Computed values

Compound	Space group	Case	observed	Theory	Remark	Computed band gap [eV]
SiSSe	C2/m	at 2 GPa	-	RS-DDH	-	3.4
Ca3SnF2	Cmcm	+1.6% biaxial strain in the (001) plane	-	r2SCAN meta-GGA	-	1.3
Li2PbF6 (lithium hexafluoroplumbate)	P-31m, #162	-	-	TM	-	3.1
SnHfSi2O7	C2	-	-	r2SCAN meta-GGA	-	3.4
Ti2HfSiC4	P3m1, #156	-	-	HISS+SOC	-	1.6
Al2SrPo4	I422, #97	-	-	DSH+SOC	-	1.0
SnGe4C	P3m1, #156	-	-	GGA-PBEsol	-	0.0
Ga2In2As3Sb	P3m1, #156	(0001)-plane biaxial strain: +1%, cell clamped out of plane	-	DFT-LDA	-	0.0
VSn2S3Se3	P3m1, #156	at 1 gigapascals	-	PBEsol+DMFT	-	0.0
orthorhombic indium vanadate	-	-	-	DFT-LDA	-	3.1
Bi2CaSrLi2	P-3m1, #164	lattice parameters set to Li2SrCaSb2 values	-	PBE0	-	1.4
HgSr2O3	R-3m, #166	-	-	DSH	-	4.9
AlTi2N	P6_3/mmc, #194	under +1.12% shear between [0001] and [11-20]	unstrained AlTi2N (MAX phase, P63/mmc): band gap 0 eV (a metal, no gap)	HSE06 hybrid DFT	-	0.0
ordered Cd0.5Hg0.5Se	Cm, #8	-1.5% (001) biaxial strain	-	r2SCAN meta-GGA	-	0.2
Cs2SrSn2S4	C2/m	-	-	HSE06 hybrid DFT	-	1.4
Cu2Ni3Ba	P6/mmm, #191	-	-	LDA (VWN)	-	0.0
InTa3B	Pm-3m, #221	lattice parameters set to Zr3InB values	-	HSE06 hybrid DFT	-	0.0
ordered Ga0.25Al0.75N	Pmn2_1, #31	-	Ga0.25Al0.75N (alloy, wurtzite, P63mc): band gap 5.25 eV (film, 300 K, deep-UV photoluminescence)	HSE06 hybrid DFT	-	5.0
Ga2BaTe4	Cccm, #66	-	-	DD-PBE0	-	1.4
BeCdZn2Te4	P-4m2	-	-	mTASK	-	2.7
HgMgSeTe	P3m1, #156	-	-	r2SCAN meta-GGA	-	0.2
ZrWN	P31m	-	-	GGA-PBEsol	-	0.0
BiScO3 (bismuth scandate)	R3c, #161	-	-	GW (G₀W₀@r2SCAN)	-	4.2
rhombohedral KNbO3	R3m	+0.75% uniaxial strain along [1-100]	-	HSEsol	doubtful: the cells may differ in a second way, such as a distortion that only some of them made, so their differences needn't come from the stated change	3.6